dhcp copper by PBEsol+D3(BJ) => volume per atom 10.8 Å³/atom [experiment: Cu (Fm-3m): volume = 11.60 Å³/atom (diffraction)]
Sr2H3NO6 (space group P-62m, No. 189) by PBE => volume per atom 11.7 Å³/atom [experiment: volume = 11.20 Å³/atom (293 K, diffraction)]